- Al2GeSiO7 (space group Cm), (010) surface, 11.8 Å film: HSE06@PBE calculated minimum vertical band gap 4.881 eV
- ZrSiC2(10-10) (space group P6_3mc), 5.7 Å film: DFT (LDA) (remark: doubtful: the gap is so narrow that the bands may be crossed or inverted) calculated minimum vertical band gap 0.409 eV
- β-magnesium dichloride, 2D form, 3 layers: r2SCAN+D3(BJ) calculated minimum vertical band gap 6.683 eV; vs expt.: bulk MgCl2 (R-3m): band gap = 9.2 eV
- CuGaSTe (space group R3m), (11-20) surface, 6.0 Å film: DFT (PBEsol) calculated minimum vertical band gap 0.335 eV
- SnScSe2I(100) (space group I-4m2), 9.0 Å film: BLYP calculated minimum vertical band gap 1.360 eV
- Al2GaPAs2(11-20) (space group P3m1), 5.9 Å film: HSE06@PBE calculated minimum vertical band gap 1.118 eV
- zinc-blende SiGe(110) (space group F-43m), 5.9 Å film, hydrogen-capped: HSE06@PBE calculated minimum vertical band gap 2.165 eV
- Pb5S4Te (space group C2/m): hybrid DFT (HSE06) calculated minimum vertical band gap 1.054 eV
- wurtzite magnesium telluride(10-10) (space group P6_3mc), 4.0 Å film: HSE06@PBE calculated minimum vertical band gap 3.648 eV; vs expt.: bulk MgTe (β, wurtzite, P63mc): band gap = 3.49 eV (direct)
- YScAlN3 (space group P3m1), (11-20) surface, 7.9 Å film: DFT (PBEsol) calculated minimum vertical band gap 0.912 eV
- BiSb3Te6 (space group Pm), 2D form, 2 layers: HSE06+D3(BJ) calculated minimum vertical band gap 0.692 eV; vs expt.: bulk BiSb3Te6 (alloy, R-3m): band gap = 0.17 eV (FTIR absorption edge)
- B4 zinc(II) oxide(10-10), 5.6 Å film: HSE06@PBE calculated minimum vertical band gap 2.999 eV; vs expt.: bulk ZnO (P63mc): band gap = 3.2 eV (300 K)
- indium(III) oxide (In2O3) (space group Pbcn), (100) surface, 4.0 Å film: DFT (PBEsol) calculated minimum vertical band gap 1.028 eV; vs expt.: bulk In2O3 (Ia-3): band gap = 2.7 eV
- In2SeS(100) (space group Pmn2_1), 6.0 Å film: DFT (PBEsol) calculated minimum vertical band gap 0.750 eV
- NaCl-type barium monoxide(110), 11.7 Å film: DFT (PBEsol) calculated minimum vertical band gap 1.874 eV; vs expt.: bulk BaO (NaCl type, Fm-3m): smallest direct gap = 3.98 eV (single crystal, 2 K, direct gap at X point)
- GeSi2(11-20) (space group P3m1), 3.9 Å film, hydrogen-capped: HSEsol calculated minimum vertical band gap 2.817 eV